Calculated properties

Pb2HfZrO6 (P4/mmm) by HSE06@PBE → theoretical band gap 3.51 eV
wurtzite GaSb (P63mc), +2.4% uniaxial strain along [11-20], other dimensions held by PBE+D3 (remark: without LO-TO splitting) → top optical phonon 226 cm⁻¹ [experimental value: unstrained GaSb (zinc blende, F-43m): highest zone-centre phonon = 225.6 cm⁻¹ (Raman scattering)]
BaAu2PAs (I4mm) by SevenNet-0 (machine-learned potential) → energy of formation -0.60 eV per atom
Fe2CoPtNi8 (Amm2), -2.4% axial strain in the [001] direction by PBEsol → volume 10.9 Å³ per atom
LuYIn2O6 (Imm2) by LDA → hole mass (harmonic mean over directions) 1.311 m_e
PdNi3Si4 (Amm2) by r2SCAN → density of states within about 0.2 eV of the Fermi level 0.254 states/eV per atom
SnReS4 (Imma) by r2SCAN → density of states within about 0.4 eV of the Fermi level 0.470 states/eV per atom, spin polarisation near the Fermi level 3.43 %, largest spin moment on one atom 0.544 μB
GaAlNP (Pmc2_1), +1.5% biaxial strain in (001), no Poisson relaxation by PBEsol → energy relative to the unstrained cell 5.707 meV/atom, mean in-plane stress, positive in tension 4.000 GPa
lanthanum monosulfide (Fm-3m), same cell size and shape as LaSe by PBE (remark: without LO-TO splitting) → top optical phonon 201 cm⁻¹
ordered ZnS0.5Se0.5 (P-4m2) by PBE → volume 21.8 Å³ per atom
B4 zinc oxide, uniaxial [1-100] strain of +1.6%, laterally clamped by MACE-MPA-0 (machine-learned potential) → lowest optical phonon at the zone centre (negative if imaginary) 92.96 cm⁻¹
TaNbS2F4 (P4/mmm), -3% uniaxial strain along [100] by PBE → density of states within about 0.2 eV of the Fermi level 0.412 states/eV per atom
Rb4GaNbF12 (P-3m1) by PBEsol → theoretical smallest direct gap 3.410 eV
SnWO5 (Pm) by PBEsol (remark: doubtful) → hole mass (harmonic mean over directions) 2.131 m_e
MoReSe4 (P-6m2) by r2SCAN+rVV10 (remark: doubtful) → volume 20.8 Å³ per atom
In2GaAlO6 (R3), +3% shear deformation between [11-20] and [1-100] by SevenNet-0 (machine-learned potential) → energy relative to the unstrained cell 2.403 meV/atom, shear stress 2.289 GPa
O3-type sodium chromium disulfide by PBE → largest spin moment on one atom 2.759 μB [experimental value: ordered moment = 2.48 μB (for Cr, powder neutron diffraction)]
TiTa2Al9 (Fmmm) by PBEsol → energy of formation -0.36 eV per atom
rhombohedral sodium hexafluoroarsenate (R-3) by PBE0 → theoretical band gap 7.80 eV
AgAu2Sn (Pmm2) by LDA → density of states within about 0.2 eV of the Fermi level 0.296 states/eV per atom
PbSi3 (R3m) by PBE → theoretical band gap 0.00 eV
CoCu4Si3 (P-31m) by PBE → net moment 0.00 μB per atom
ordered W0.5Mo1.5N (Imm2), biaxially strained by -1.5% in the (001) plane by PBEsol → lattice constant a 4.118 Å, lattice constant b 4.145 Å, lattice constant c 8.284 Å, density 11.74 g/cm³, mean distance to the nearest neighbour 2.079 Å, shortest distance from W to its first shell of neighbours 2.079 Å
Mg2Cd3Te5 (R3m), +1% uniaxial strain along [0001] by r2SCAN → hole mass (harmonic mean over directions) 0.320 m_e, energy relative to the unstrained cell 0.464 meV/atom, uniaxial stress, positive in tension 0.498 GPa